With Tersoff (force field), we obtain for Ge (Ia-3) a polycrystalline transverse sound velocity of 2.560 km s⁻¹ and a Debye temperature ΘD from the average sound velocity of 307.8 K. Measurements on Ge (Fd-3m) find a transverse speed of sound of 3.1 km/s (293 K). Measurements on Ge (diamond type, Fd-3m) find a Debye temperature of 360 K.
With PET-OMat-S (machine-learned potential), we obtain for MoHfN2 (P-6m2) an incompressibility of 250 GPa.
With r2SCAN, we obtain for RuBi2PbO6 (Pmm2) a mass density of 8.306 g/cm3, an average distance from each atom to its closest neighbor of 2.064 Å, a lattice parameter a of 3.980 Å, a cell parameter along the b axis of 7.343 Å, a lattice parameter c of 5.625 Å and a mean first-shell distance at the Ru site of 1.793 Å.
Calculations on wurtzite MgTe (-2.4% (0001) biaxial strain) with PBEsol yield a lowest optical phonon frequency at Γ (imaginary shown as negative) of 33.27 cm⁻¹, an ε∞ (isotropic average) of 5.609, an isotropically averaged refractive index n(λ → ∞) of 2.368 and a birefringence (ne − no) of 0.029.
Calculations on NbWSe4 (P-3m1) (-0.8% biaxial strain in the (0001) plane) with GFN1-xTB (tight binding) yield a density of states within about 0.4 eV of the Fermi energy of 0.595 states/eV per atom, a ΔE vs. the undeformed cell of 1.024 meV per atom and an average in-plane stress (tensile positive) of -1.203 GPa.
Calculations on W2Ta (I4/mmm) with LDA yield a density of states within about 0.2 eV of the Fermi energy of 0.354 states/eV per atom and an average Fermi velocity of 8.661 10⁵ m/s.
Calculations on MnCuNaF6 (P4_2nm) with PBE+U yield a magnetic moment of 0.33 μB per atom.
With PBEsol, we obtain for ordered Sn0.5Ge0.5Te (Cm) (+2.25% (001) biaxial strain) a volume per atom of 29.1 Å^3/atom.
With PET-MAD-S 1.6 (machine-learned potential), we obtain for ordered TiSi0.875Ge0.125 (Fmmm) a lowest optical phonon frequency at Γ (imaginary shown as negative) of 83.16 cm⁻¹.
With WC, we obtain for c-BAs a harmonic mean of the directional hole effective masses of 0.229 m_e.
With GLLB-SC, we obtain for ordered Mg0.75Zn0.25F2 (Pmmm) an effective mass of electrons of 0.74 m_e.
Calculations on WHfTe4 (P3m1) with rev-vdW-DF2 yield a mass density of 8.754 g/cm3, an average distance from each atom to its closest neighbor of 2.811 Å, a lattice parameter a of 3.734 Å, a lattice parameter c of 13.71 Å and an average nearest-neighbor distance at the 3-coordinate Te site of 2.811 Å.
Calculations on W2SeTe3 (P-3m1) with rev-vdW-DF2 (remark: doubtful) yield an effective mass of electrons of 0.54 m_e.
Calculations on ordered ZrSi0.25Ge0.75 (Pmm2) with PBEsol yield a mass density of 6.151 g/cm3, an average distance from each atom to its closest neighbor of 2.742 Å, a lattice parameter a of 3.746 Å, a cell parameter along the b axis of 6.809 Å, a lattice parameter c of 6.466 Å and an average nearest-neighbor distance at the 10-coordinate Zr site of 3.074 Å.
With LDA, we obtain for TaScCa2O6 (Pmm2) (constrained to the Pb2ScTaO6 lattice) a calculated lowest direct bandgap of 2.988 eV.
With PET-MAD-S 1.6 (machine-learned potential), we obtain for SiSn (P63mc) (started as P63mc (form 2)) a total energy with respect to the R3m structure of 2.32 meV per atom.
Calculations on GaAlP2 (P3m1) (+1.5% uniaxial strain along [11-20]) with optB88-vdW yield an effective mass of electrons of 0.41 m_e.
Calculations on Hg3Mg3BeS7 (R3m) (+1.5% (0001) biaxial strain) with LDA yield a volume per atom of 22.4 Å^3/atom.
Calculations on 8H-SiC (+3% (0001) biaxial strain) with GFN1-xTB (tight binding) yield a calculated lowest direct bandgap of 2.821 eV. In experiments on unstrained SiC (3C, F-43m), the smallest direct gap is 5.8 eV (X5v-X1c critical point transition, assigned with band calculation, reflectivity).
Calculations on AlInO3 (R3c) with PBE yield a volume per atom of 10.5 Å^3/atom.
With PBE+U, we obtain for AlZnEu (Pnma) a ΔHf of -0.28 eV/atom.
With PBE, we obtain for Ti5SiN8 (F-43m) (+2% (001) biaxial strain) a volume per atom of 10.8 Å^3/atom.
Calculations on rhombohedral MoS2 (-2% (0001) biaxial strain) with PBE+D3(BJ) yield a static dielectric constant ε0 of 12.9. Experiment gives unstrained MoS2 (2H, P63/mmc) a static permittivity of 6.28 (single crystal, along c, 298 K, derived from single-oscillator fit, infrared reflectance).
With PBE+D3(BJ), we obtain for γ-GaSe (R3m) (+1.5% (0001) biaxial strain) a calculated lowest direct bandgap of 0.439 eV. When unstrained GaSe (R3m) is measured, the band gap is 2.0 eV.
With PBE+D3(BJ), we obtain for VHfW2S8 (Pmm2) a density of states within about 0.4 eV of the Fermi energy of 0.465 states/eV per atom.
With WC, we obtain for 4H-Ag a density of states within about 0.2 eV of the Fermi energy of 0.269 states/eV per atom, an average Fermi velocity of 13.81 10⁵ m/s, a G_VRH of 31.26 GPa, a Hill-averaged Young's modulus of 85.97 GPa, an elastic constant C11 of 155.3 GPa and an elastic constant C12 of 107.1 GPa. In the lab, Ag (fcc, Fm-3m) shows a shear modulus of 30 GPa and a Young's modulus of 82.7 GPa.
With PET-OMat-S (machine-learned potential), we obtain for CdSnSSe (R3m) a volume per atom of 32.0 Å^3/atom.
With PBE, we obtain for Sr3HfTi2O9 (P4/mmm) (at 4 GPa) a volume per atom of 12.7 Å^3/atom.
Calculations on Sr2BN2Cl (R-3m) with PBEsol yield a mass density of 3.411 g/cm3, an average distance from each atom to its closest neighbor of 2.024 Å, a lattice parameter a of 4.056 Å, a lattice parameter c of 25.58 Å and an average nearest-neighbor distance at the 6-coordinate Cl site of 3.135 Å. In experiments on Sr2BN2Cl (orthorhombic), the density is 3.48 g/cm³ (X-ray density).
With PBE, we obtain for calcite-type GaBO3 (R-3c) (+3% biaxial strain in the (0001) plane) (remark: doubtful) a harmonic mean of the directional hole effective masses of 1.481 m_e and a ΔE vs. the undeformed cell of 21.32 meV per atom.
Calculations on BAlN2 (Cm) with PBEsol yield a ΔHf of -1.10 eV/atom.
Calculations on SrCd2PAs (P4mm) with RPBE yield an effective mass of electrons of 0.23 m_e.